According to PBE0@PBE, rhombohedral CdSnS2 (space group R3m) (uniaxial [1-100] strain of +1.5%, laterally clamped) has a calculated smallest direct gap of 1.250 eV.
According to vdW-DF2, trigonal HfPI (space group P3m1) has a calculated smallest direct gap of 1.998 eV.
According to GW (G0W0 from PBE), hexagonal CrSi2 (-0.75% isotropic strain within the (0001) plane) has a calculated smallest direct gap of 0.696 eV. When unstrained CrSi2 (P6222) is measured, the smallest direct gap is 0.67 eV (optical absorption).
According to HSE06@PBE, wurtzite GaP (space group P63mc) (-2.4% uniaxial strain along [0001], other dimensions held) has a calculated smallest direct gap of 1.984 eV. In the lab, GaP (P63mc) shows a band gap of 2.19 eV (nanostructure, film, 10 K, photoluminescence excitation).
According to GW (G0W0 from PBEsol), cinnabar HgTe (space group P3121) has a calculated smallest direct gap of 0.793 eV. In experiments on HgTe (F-43m), the band gap is 0.0 eV (300 K).
According to HSE06@PBE, Ga2AlAs3 (space group I-4m2) has a calculated smallest direct gap of 1.631 eV.
According to DFT (PBE), 2H-ZnS (initial structure: wurtzite) has a calculated smallest direct gap of 2.313 eV. Experiment gives it a band gap of 3.91 eV (2H, 2 K, gap at Gamma).
According to RPBE, wurtzite CuCl (ε_[1-100] = -0.8%, uniaxial) has a calculated smallest direct gap of 0.577 eV. Measurements on unstrained CuCl (F-43m) find a band gap of 3.4 eV (direct).